Calculated properties

SnPtSe4, two-dimensional crystal by LDA (VWN)+SOC => theoretical smallest direct gap 1.175 eV
ScInGa2O6 (No. 164) by GW (G₀W₀@PBE) => theoretical smallest direct gap 3.849 eV
MoSeTe, two-dimensional crystal by DFT (PBE) => theoretical smallest direct gap 1.278 eV
GeSi2N4 (No. 6), +3% equibiaxial strain in (001), other strain components zero by GFN1-xTB (tight binding) => theoretical smallest direct gap 3.482 eV
GaN (P63/mmc) by GLLB-SC => theoretical smallest direct gap 3.106 eV; vs measured: GaN (wurtzite, P63mc): band gap = 3.42 eV
BaSrZr2O6 (No. 121) by r2SCAN meta-GGA => theoretical smallest direct gap 4.103 eV
ScLu2AlO6 (R3) by HSE06 hybrid DFT => theoretical smallest direct gap 6.466 eV
Ga2AlAs3 (P3m1) by DFT (PBE) => theoretical smallest direct gap 0.521 eV
GeHfO4 (No. 149) by PBE0 => theoretical smallest direct gap 6.862 eV
zirconia (ZrO2) (No. 137) by GW (G₀W₀@PBE) => theoretical smallest direct gap 5.680 eV; vs measured: ZrO2 (tetragonal, P42/nmc): smallest direct gap = 5.87 eV (film, nanostructure, 5 nm layers in Al2O3 nanolaminate, Al2O3 absorption subtracted, optical transmission and reflection)
Mg2ZrGeO6 (No. 146) by HSE06 hybrid DFT => theoretical smallest direct gap 5.538 eV
cadmium fluoride (CdF2), two-dimensional crystal by DFT-LDA => theoretical smallest direct gap 3.704 eV
B1 yttrium nitride by SCAN => theoretical smallest direct gap 1.003 eV; vs measured: smallest direct gap = 1.45 eV (powder, optical absorption edge)
zincblende Si0.5Ge0.5 by PBEsol0 => theoretical smallest direct gap 2.945 eV
MoSTe (No. 164), +3% equibiaxial strain in (0001), other strain components zero by HSE06 hybrid DFT => theoretical smallest direct gap 1.663 eV
wurtzite cadmium sulfide (No. 186) by revPBE+D3(BJ) => theoretical smallest direct gap 1.509 eV; vs measured: band gap = 2.58 eV (at 1.3 K)
ordered Ge0.25Si0.75 (No. 10), biaxially strained by -0.8% in the (100) plane by r²SCAN0 => theoretical smallest direct gap 1.968 eV
monoclinic hafnium oxide by optB88-vdW => theoretical smallest direct gap 4.006 eV; vs measured: smallest direct gap = 5.61 eV (monoclinic, powder, 300 K, diffuse reflectance)
Sr2BiTaO6 (No. 38), biaxially strained by +1% in the (010) plane by DFT (PBE) => theoretical smallest direct gap 1.525 eV
PbFCl-type BaFI by HSE06@PBE => theoretical smallest direct gap 4.809 eV
hexagonal boron nitride, uniaxial strain ε = -1.6% along [11-20] by rev-vdW-DF2 (remark: doubtful: the cell may not be fully relaxed) => theoretical smallest direct gap 3.562 eV; vs measured: BN (hexagonal layered, P63/mmc): smallest direct gap = 6.36 eV (film, 300 K, photocurrent excitation spectroscopy)
α-bismuth triborate, biaxially strained by +2.25% in the (100) plane by HSE06 hybrid DFT => theoretical smallest direct gap 5.502 eV
LaYAl2O6 (P4/mmm), at 4.5 GPa by HSE06@PBE => theoretical smallest direct gap 5.368 eV
LiAgClBr (No. 123) by DFT (PBEsol) => theoretical smallest direct gap 3.228 eV